Calculated properties

According to LDA, CdZn3SSe3 [R3m] has a compression modulus of 71 GPa.

According to SevenNet-0 (machine-learned potential), alpha-quartz-type GaAsO4 (-1.6% uniaxial strain along [11-20]) has a V/N of 14.5 Å³ per atom. In the lab, unstrained GaAsO4 (P3121) shows a volume of 13.61 Å³/atom (173 K, diffraction).